hcp Cr
functional: r2SCAN-L
V/N: 11.6 Å³ per atom
observed: Cr (Im-3m): volume 11.99 Å³/atom (diffraction)

O4SnTi (I-4m2)
functional: AM05
V/N: 12.7 Å³ per atom

AuPb2Pt (P-3m1)
functional: rMS-RPBEl
V/N: 23.8 Å³ per atom

Br3FH2Y2 (P3m1)
functional: r2SCAN+D3(BJ)
V/N: 19.2 Å³ per atom

CF4 (C2/c)
functional: HSE06+D3
V/N: 13.4 Å³ per atom
observed: volume 13.28 Å³/atom (diffraction)

β-HgS (F-43m), -1.2% uniaxial strain parallel to [111]
functional: Stillinger-Weber (force field)
V/N: 25.0 Å³ per atom
observed: unstrained HgS (F-43m): volume 25.05 Å³/atom (diffraction)

Hf2V7C6 (P1)
functional: PBEsol
V/N: 10.9 Å³ per atom

Co8PtRh (P4/m), +3% isotropic strain within the (001) plane
functional: SevenNet-l3i5 (machine-learned potential)
V/N: 11.8 Å³ per atom

MoNbSi4Ti2 (Pmmm)
functional: MACE-MPA-0 (machine-learned potential)
V/N: 14.7 Å³ per atom

zinc-blende GaN (F-43m), -0.8% uniaxial strain along [110]
functional: r2SCAN
V/N: 11.4 Å³ per atom
observed: unstrained GaN (P63mc): volume 11.52 Å³/atom (diffraction)

CoFeMnNi5 (Amm2)
functional: r2SCAN
V/N: 11.0 Å³ per atom

AlGaIn2O6 (Cm), -0.5% isotropic strain within the (010) plane
functional: SevenNet-0 (machine-learned potential)
V/N: 12.2 Å³ per atom

AlBaCoZn (R3m), +3% isotropic strain within the (11-20) plane
functional: r2SCAN
V/N: 23.8 Å³ per atom

AgFeO2 (P63/mmc), parallel magnetic moments
functional: PBEsol
V/N: 10.8 Å³ per atom
observed: AgFeO2 (R-3m): volume 12.39 Å³/atom (diffraction)

Mo3Ta4 (I4/mmm), +2% uniaxial strain parallel to [100]
functional: r2SCAN
V/N: 17.0 Å³ per atom

HfZr2Co9 (R-3m)
functional: PBEsol
V/N: 12.5 Å³ per atom